DFT results

* TaW (Pmm2): LDA atomic volume 16.6 Å^3/atom
* YGa₃N₄ (I4̄2m): PBEsol (remark: without LO-TO splitting) highest phonon wavenumber at q = 0 (without LO–TO splitting) 631 cm-1
* BaCu₂HfSe₄ (I222): r2SCAN ΔHf -1.17 eV per atom
* Co₃NiCu₂In₂ (Fmmm): PBEsol atomic volume 12.8 Å^3/atom
* Ba2Zn2O2SeTe (P3m1): HSE06 computed energy gap 1.95 eV
* ZnIn₂HfO₆ (R3): HSE06 computed energy gap 3.79 eV
* Cd₄SSe₂Te (I4̄): PBEsol hole eff. mass (directional harmonic avg.) 0.155 mₑ, G_VRH 15.36 GPa, E_Hill 41.88 GPa, C11 63.15 GPa, C12 45.07 GPa, C13 44.98 GPa
* Pd₆CuAg₂Zn₃ (P1̄): PBEsol atomic volume 14.4 Å^3/atom
* In₂BiP (P4̄m2): RPA@r²SCAN formation energy referenced to the F4̄3m phases of InP and InBi 85.31 meV per atom
* La₂PdCu (Fm3̄m): PBEsol bulk modulus B0 69 GPa
* In₂Al₅As₄P₃ (R3m), -0.5% (0001) biaxial strain: r2SCAN (remark: without LO-TO splitting) highest phonon wavenumber at q = 0 (without LO–TO splitting) 451 cm-1
* Ta₃Si₂ (P4/mbm): rMS-RPBEl atomic volume 15.6 Å^3/atom
* h-BN-type magnesium oxide, +0.75% (112̄0) biaxial strain: MACE-MPA-0 (machine-learned potential) strain-induced change in total energy 0.657 meV per atom, mean in-plane stress (negative in compression) 1.252 GPa
* LaYGa₂Ge₂ (P3̄m1): BLYP computed energy gap 0.00 eV
* AgCu2SbSe4 (I-42m): PET-MAD-S 1.6 (machine-learned potential) ΔHf -0.20 eV per atom
* Mo₃P (trimolybdenum phosphide) (Pm3̄n), keeping the V₃P lattice: PBEsol electron-phonon interaction constant lambda 0.549, electron mean free path at 300 K 7.109 nm
* MgGa2GeN4 (I-42m): PBEsol C13 142.9 GPa, C33 229.1 GPa, C44 143.1 GPa, polycrystalline Poisson's ratio ν (Hill average) 0.271, longitudinal acoustic velocity (polycrystalline average) 7.543 km s⁻¹, transverse sound velocity vt of the polycrystalline aggregate 4.226 km s⁻¹
* CdI2-type tin diselenide, +1.5% shear deformation between [112̄0] and [11̄00]: optB88-vdW strain-induced change in total energy 0.651 meV per atom, shear stress 0.508 GPa
* InAl3PSb3 (R3m), -3% uniaxial strain along [11-20]: HSE06 atomic volume 27.9 Å^3/atom
* MgLa2HfO6 (C2/m): r2SCAN frequency of the lowest Γ-point optical mode (negative values denote imaginary frequencies) 84.79 cm-1, average ε∞ 4.378, directionally averaged long-wavelength refractive index 2.092
* LaAlO3 (Imma): LDA computed energy gap 3.60 eV [measured: LaAlO3 (R-3c): band gap 5.6 eV (single crystal, optical measurement)]
* La2Zr2O5Te2 (I4/mmm), at 6 GPa: HSE06 (remark: without LO-TO splitting) highest phonon wavenumber at q = 0 (without LO–TO splitting) 866 cm-1
* Ge₃Bi₂S₆ (R3m): r²SCAN+rVV10 density of electronic states g(E) within roughly 0.4 eV on either side of the Fermi level 0.175 states/eV per atom
* Sr₃Ca₃CoCu₂Al₃ (Cm), pressure: 0.5 GPa: r²SCAN+rVV10 density of electronic states g(E) within roughly 0.4 eV on either side of the Fermi level 0.838 states/eV per atom